Simulation summary

## rhombohedral TiFeCo3Au (R3m)
DFT (PBEsol) results
remark: doubtful
net magnetic moment μ: 0.89 μ_B/atom

## monoclinic BeMg3SeS3 (Cm)
HSE06 hybrid DFT results
calculated band gap Eg: 3.94 eV

## orthorhombic FeF4 (Cmmm)
r2SCAN meta-GGA results
remark: not the ground state
net magnetic moment μ: 0.00 μ_B/atom

## ScAl2Si2 (P-3m1)
PET-MAD-S 1.6 (machine-learned potential) results
bulk elastic modulus: 84 GPa

## rhombohedral Hg4ZnSe2Te3 (R3m), -1% biaxial strain in the (11-20) plane
r2SCAN meta-GGA results
remark: without LO-TO splitting
highest phonon wavenumber at q = 0 (without LO–TO splitting): 183 1/cm

## triclinic SbCl2Br (P1)
DFT-LDA results
remark: without LO-TO splitting
highest phonon wavenumber at q = 0 (without LO–TO splitting): 274 1/cm

## triclinic Ta3VO10 (P1)
BEEF-vdW results
remark: doubtful
conduction-band effective mass: 5.33 mₑ

## rhombohedral BaPd2Si (R-3m)
DFT (PBEsol) results
lowest zone-center optical phonon frequency (negative if imaginary): 59.74 1/cm
phonon-limited basal-plane resistivity at 300 K: 12.29 micro-ohm cm
e-ph resistivity at 300 K (I ∥ c): 118.8 micro-ohm cm
electron-phonon coupling constant λ: 0.479
electronic mean free path ℓ at 300 K: 6.486 nm

## orthorhombic Al2BiSbO8 (Immm)
r2SCAN+D4 results
hole conductivity effective mass (directional harmonic mean): 1.307 mₑ

## ZrPdCu4 (F-43m)
r2SCAN+rVV10 results
density of states within about 0.2 eV of the Fermi energy: 0.398 states/eV per atom

## orthorhombic La2ZnGa (Pmm2)
HSE06 hybrid DFT results
bulk elastic modulus: 38 GPa

## tetragonal Cd3BeN2O (P4/mmm)
DFT (PBEsol) results
remark: without LO-TO splitting
highest phonon wavenumber at q = 0 (without LO–TO splitting): 1188 1/cm

## rhombohedral CaSnO3 (R-3), -1% uniaxial strain along [11-20]
HSE06 hybrid DFT results
remark: without LO-TO splitting
highest phonon wavenumber at q = 0 (without LO–TO splitting): 636 1/cm

## BaSrCdSb2 (Cm)
HSE06 hybrid DFT results
frequency of the highest optical mode at Γ in the computed cell: 143.4 1/cm
ΔE_mix vs. Cmc21 Ba2CdSb2 and Cmc21 Sr2CdSb2: 4.846 meV atom⁻¹

## hexagonal BaNiCuSi (P63mc)
PET-OMat-S (machine-learned potential) results
bulk elastic modulus: 64 GPa

## rhombohedral ZnPtH6 (R-3)
SevenNet-l3i5 (machine-learned potential) results
elastic stiffness constant C44: 19.52 GPa
νH: 0.291
longitudinal wave speed cL in a polycrystal: 3.116 km/s
polycrystalline transverse sound velocity: 1.692 km/s
Debye temperature (elastic): 260.1 K

## LuMoO4Cl (P-1), +2% biaxial strain in the (001) plane
HSE06 hybrid DFT results
calculated lowest direct bandgap: 4.191 eV

## Hf4N2AsSb (P-6m2)
SevenNet-l3i5 (machine-learned potential) results
remark: doubtful: it relaxed to a cell whose proportions differ from the given one's by over 8%; without LO-TO splitting
highest phonon wavenumber at q = 0 (without LO–TO splitting): 418 1/cm

## rhombohedral AuSbSe2 (R-3m), on the lattice of InSbSe2
GAM results
calculated band gap Eg: 0.00 eV

## orthorhombic CaPtIn2 (Cmcm)
optB88-vdW results
calculated band gap Eg: 0.00 eV
expt.: band gap 0 eV (metallic, no gap)

## CuIn3P2Se2 (P-4m2)
DFT (PBEsol) results
formation energy: -0.30 eV atom⁻¹

## tetragonal Li3CuCl4 (I-42m)
r2SCAN meta-GGA results
lowest zone-center optical phonon frequency (negative if imaginary): 71.46 1/cm
⟨ε∞⟩: 2.766
direction-averaged n(0): 1.663
refractive index difference ne − no: -0.002

## orthorhombic InGaS2 (Ima2)
r2SCAN meta-GGA results
hole conductivity effective mass (directional harmonic mean): 0.544 mₑ
frequency of the highest optical mode at Γ in the computed cell: 393.5 1/cm

## triclinic Hg2I4BrCl (P1)
DFT-LDA results
remark: doubtful: it includes the strain energy of another functional's geometry
ΔE_mix vs. P1 HgI2Cl and P1 HgI2Br: 1.068 meV atom⁻¹